Calculated properties

According to HSE06, monoclinic Hg3NBr3 (space group No. 6) (on the lattice of Hg3NI3) has a theoretical minimum vertical band gap of 1.339 eV.
At the LDA level, α-silver aluminate (at 3 GPa) shows an average volume per atom of 10.5 Å3/atom. Measurements on AgAlO2 (P63/mmc) at ambient pressure find a volume of 11.09 Å³/atom (diffraction).
According to PBEsol, Ta4AuC2S (space group P-6m2) has an average volume per atom of 13.9 Å3/atom.
At the vdW-DF3-opt2 level, Co2NbSi2 (space group I4/mmm) shows a theoretical E_gap of 0.00 eV.
According to LDA, rhombohedral ScInAl2N4 (scandium indium aluminum nitride) (space group No. 160) (+1.5% biaxial strain in the (0001) plane) has a strain energy per atom of 7.174 meV per atom and an average of the two in-plane principal stresses (tension taken as positive) of 7.894 GPa.
At the r2SCAN level, rhombohedral Ba-Ag-Cu compound Ba2AgCu (space group No. 160) (-2% biaxial strain in the (11-20) plane) shows a DOS within ~0.2 eV of E_F of 0.688 states/eV per atom, a ⟨v_F⟩ of 3.674 10⁵ m/s, a strain energy per atom of 3.147 meV per atom and an average of the two in-plane principal stresses (tension taken as positive) of -0.647 GPa.
According to HSE06, ω-zirconium (space group No. 191) has a DOS within ~0.2 eV of E_F of 0.682 states/eV per atom and a ⟨v_F⟩ of 3.509 10⁵ m/s.
According to LAK, Zr7Au (space group P4/mmm) has a DOS within ~0.2 eV of E_F of 1.246 states/eV per atom.
According to LDA, ScNi4Zn (space group F-43m) has a DOS within ~0.2 eV of E_F of 0.656 states/eV per atom.
At the LDA level, HfReSi (space group P-62m) shows a formation energy per atom of -0.83 eV per atom.
At the HSE06 level, LaYTa2O8 (space group P2) (-1.2% biaxial strain in the (001) plane) shows a theoretical E_gap of 5.59 eV.
According to PBEsol, CaZn4O5 (space group C2/m) has a Debye temperature from elastic constants of 494.5 K.
At the r2SCAN level, cubic Na3TeF (space group No. 221) (-0.8% biaxial strain in the (001) plane) shows a theoretical E_gap of 3.06 eV.
According to PBEsol, tetragonal CdZn3Te4 (cadmium zinc telluride) (space group No. 115) (+1.6% biaxial strain in the (001) plane) has a lowest zone-centre optic mode frequency (negative when imaginary) of 37.85 cm-1.
At the r2SCAN level, monoclinic AgHg2ScSe3S (space group No. 8) (remark: doubtful) shows a hole conductivity effective mass (directional harmonic mean) of 0.682 m_0.
According to rVV10, trigonal TiVS2Se2 (space group No. 164) has a lowest zone-centre optic mode frequency (negative when imaginary) of 34.34 cm-1.
According to MACE-MPA-0 (machine-learned potential), monoclinic Pb2ZnSeS2 (space group No. 15) has an average volume per atom of 25.5 Å3/atom.
According to PBEsol+SOC, trigonal WVS3Se (space group No. 156) (+1.5% biaxial strain in the (0001) plane) has a net spin moment of 0.12 μ_B/atom.
According to PBEsol, tetragonal LiIn2SbS2 (space group No. 119) has a lowest zone-centre optic mode frequency (negative when imaginary) of 40.34 cm-1, a κ_l,avg (300 K) of 7.598 W/(m K), a κ_lat ⊥ c at room temperature of 9.361 W/(m K), a c-axis lattice thermal conductivity at room temperature of 4.072 W/(m K) and an average lattice thermal conductivity of the isotopically pure crystal at room temperature of 7.628 W/(m K).
According to AM05, orthorhombic InGaB2P4 (space group No. 38) has an average volume per atom of 16.5 Å3/atom.
At the LDA level, monoclinic RbKN2F (space group No. 12) shows a formation energy per atom of -1.36 eV per atom.
At the HSE06+D3(BJ) level, trigonal ZrMo2S8 (zirconium molybdenum sulfide) (space group No. 164) shows a theoretical E_gap of 1.04 eV.
According to SevenNet-0 (machine-learned potential), AlB2-type scandium diboride (+3% uniaxial strain along [0001], other dimensions held) has a lowest zone-centre optic mode frequency (negative when imaginary) of 293.1 cm-1.
According to r2SCAN, tetragonal GaAl4As5 (gallium aluminum arsenide) (space group No. 82) has a theoretical minimum vertical band gap of 2.282 eV.